ZrCrIr$_{6}$ (P4/mmm) | DFT-HSE06 (remark: doubtful) | mean atomic volume 14.6 A^3/atom
Ag2HgPbS2Te2 (C2), +1% uniaxial strain along [010] | MACE-MPA-0 (machine-learned potential) | mean atomic volume 30.7 A^3/atom
Ti$_{8}$Co$_{6}$PdPt (P2/m) | DFT-r2SCAN | mean atomic volume 14.0 A^3/atom
BaNa2SiS3Se (P1) | DFT-r2SCAN | mean atomic volume 24.9 A^3/atom
MoCoGe (Pnma), at 6 GPa | PET-OMat-S (machine-learned potential) | mean atomic volume 13.1 A^3/atom
ruthenium tetroxide (RuO$_{4}$) (C2/c), +2% biaxial strain in the (001) plane | BEEF-vdW | mean atomic volume 18.6 A^3/atom
B19 TiPd (Pmma), -1% uniaxial strain along [001] | SOGGA | mean atomic volume 14.9 A^3/atom [experimental value: unstrained TiPd (Pm-3m): volume = 16.08 Å³/atom (diffraction)]
Ti$_{5}$IrGa$_{2}$ (I4/mmm) | MS-B86bl | mean atomic volume 15.6 A^3/atom
Ir$_{3}$Si$_{2}$ (P$\bar{3}$m1), +2% biaxial strain in the (0001) plane | DFT-r2SCAN | mean atomic volume 14.4 A^3/atom
Li$_{4}$CuCl$_{5}$ (R3m) | MACE-MPA-0 (machine-learned potential) | mean atomic volume 21.3 A^3/atom
Rb$_{2}$CuAgHfTe$_{4}$ (C222), at 1 GPa | PET-OMat-S (machine-learned potential) | mean atomic volume 33.0 A^3/atom
GeSi5 (P-3m1), -1% uniaxial strain along [0001] | GFN1-xTB (tight binding) | mean atomic volume 22.2 A^3/atom
nickel germanate (Ni$_{2}$GeO$_{4}$) (Fd$\bar{3}$m), at 2.5 GPa | DFT-HSE06 | mean atomic volume 9.8 A^3/atom
γ-TiAl (P4/mmm), -1% uniaxial strain along [001] | DFT (LDA) | mean atomic volume 15.3 A^3/atom
hexagonal lithium antimonide (P6$_{3}$/mmc), +1.2% biaxial strain in the (0001) plane | rSCAN | mean atomic volume 20.4 A^3/atom [experimental value: unstrained Li3Sb (P63/mmc): volume = 19.88 Å³/atom (diffraction)]
Mn3Pd7 (C2/m), no spin | DFT-PBEsol | mean atomic volume 13.5 A^3/atom
Ti$_{4}$SnS$_{10}$ (C2/m), +2.4% biaxial strain in the (001) plane | HSE06+D3 | mean atomic volume 21.0 A^3/atom
HfNiGe$_{2}$ (Pmn2$_{1}$), -3% biaxial strain in the (100) plane | DFT-PBEsol | mean atomic volume 15.1 A^3/atom
LiMgAl$_{4}$ (F$\bar{4}$3m) | DFT-PBEsol | mean atomic volume 18.4 A^3/atom
Ti5Pb (Cmmm), +0.5% biaxial strain in the (001) plane | DFT-r2SCAN | mean atomic volume 18.3 A^3/atom
Co$_{6}$Al$_{5}$Si (Cmmm) | DFT-r2SCAN (remark: doubtful) | mean atomic volume 11.1 A^3/atom
Nb$_{5}$V$_{2}$ (I4/mmm), -1.2% biaxial strain in the (001) plane | DFT-r2SCAN | mean atomic volume 16.5 A^3/atom
silica (SiO$_{2}$) (P2$_{1}$) | DFT-r2SCAN | mean atomic volume 14.9 A^3/atom [experimental value: SiO2 (P3221): volume = 13.03 Å³/atom (diffraction)]
Ag$_{2}$BiGaS$_{4}$ (I$\bar{4}$2m) | MACE-MPA-0 (machine-learned potential) | mean atomic volume 25.2 A^3/atom